First-principles data

monoclinic BaSrAu2Si4P6 [Pm] | MS0 | volume: 23.1 Å³ per atom
B2 YIr | PBEsol | volume: 19.4 Å³ per atom; vs experimental value: volume = 19.65 Å³/atom (diffraction)
tetragonal ZrTiPd2Cu2In2 [P-4m2] | HSE03+SOC | volume: 16.5 Å³ per atom
rhombohedral KSr2O6I [R-3] | SevenNet-l3i5 (machine-learned potential) | volume: 16.2 Å³ per atom
trigonal magnesium cadmium beryllium telluride (MgCdBe4Te6) [P3m1] | r2SCAN | volume: 26.3 Å³ per atom
Al2LaInSi [I4mm] | PBEsol | volume: 21.2 Å³ per atom
orthorhombic rubidium palladium arsenide (Rb2PdAs2) [Cmcm] | MACE-MPA-0 (machine-learned potential) | volume: 31.9 Å³ per atom
orthorhombic Rh-Zn compound Rh3Zn [Pmmm] | r2SCAN+SOC | volume: 13.6 Å³ per atom
tetragonal Na2AgAsO4 [I-4] | r2SCAN | volume: 13.9 Å³ per atom
cubic potassium silver zirconium selenide (KAg3ZrSe4) [P-43m], +1.6% uniaxial strain parallel to [110] | PET-OMat-S (machine-learned potential) | volume: 31.0 Å³ per atom
tetragonal PbSe2 (lead diselenide) [I4/mcm], biaxially strained by +1.5% in the (001) plane | PBEsol | volume: 26.5 Å³ per atom
cubic rhenium trioxide, external pressure of 6 GPa | PET-OMAD-S (machine-learned potential) | volume: 12.9 Å³ per atom; vs experimental value: ReO3 (Pm-3m) at ambient pressure: volume = 13.02 Å³/atom (diffraction)
orthorhombic S (sulfur) [Cmcm], external pressure of 4 GPa | HSE06+D3 | volume: 20.5 Å³ per atom; vs experimental value: S (Fddd) at ambient pressure: volume = 25.76 Å³/atom (298 K, diffraction)
tetragonal scandium silver silicide (ScAg5Si) [P4/mmm] | SOGGA | volume: 17.6 Å³ per atom
BaSiSe3 [C2/m] | r2SCAN-L | volume: 28.9 Å³ per atom
CaBiAsO6 [P312], +1% biaxial strain in the (11-20) plane | PBEsol | volume: 13.3 Å³ per atom
rhombohedral PdPt2Te3Se3 [R3] | r2SCAN+rVV10 | volume: 22.4 Å³ per atom
trigonal dysprosium zirconium nitride (DyZr2N3) [P-3m1] | PET-OMat-S (machine-learned potential) | volume: 12.8 Å³ per atom
tetragonal Ta-Au compound TaAu4 [I4/m] | HSE06 | volume: 17.3 Å³ per atom
gamma′-tetracobalt nitride, -2% uniaxial strain parallel to [111] | PBEsol | volume: 9.8 Å³ per atom
HfNbCN [I41md] | mBEEF | volume: 11.3 Å³ per atom
orthorhombic Sc2S3 (scandium(III) sulfide) [Pnma] | r2SCAN+D3(BJ)-ATM | volume: 18.3 Å³ per atom
tetragonal Rb2Mg2PSb [P4mm] | vdW-DF-C09 | volume: 29.6 Å³ per atom
MgZnO2 [Cmmm] | MS1 | volume: 12.5 Å³ per atom
Pt2SiGe3 [Pn-3m] | SevenNet-l3i5 (machine-learned potential) | volume: 17.6 Å³ per atom
tetragonal strontium palladium phosphide (SrPdP) [I41md], -1.5% uniaxial strain parallel to [100] | r2SCAN | volume: 21.5 Å³ per atom
tetragonal cesium potassium osmium oxide (CsKOsO4) [I-4] | HISS+SOC | volume: 26.1 Å³ per atom
orthorhombic PdSb2 (palladium diantimonide) [Pnnm], +2.4% uniaxial strain parallel to [010] | HSE06 | volume: 23.8 Å³ per atom; vs experimental value: unstrained PdSb2 (Pa-3): volume = 22.45 Å³/atom (diffraction)
monoclinic Ti4CO [P2/m] | HSE06 | volume: 12.4 Å³ per atom
trigonal hafnium vanadium gallium carbide (HfV3Ga2C2) [P3m1] | mBEEF | volume: 12.7 Å³ per atom
tetragonal V-Ta-Mo-Ru compound VTaMoRu [P4mm] | SevenNet-l3i5 (machine-learned potential) | volume: 15.4 Å³ per atom
monoclinic ordered Zr0.5Ti0.5Te2 [P2/m], biaxially strained by -1.2% in the (100) plane | HSE06+D3(BJ) | volume: 25.6 Å³ per atom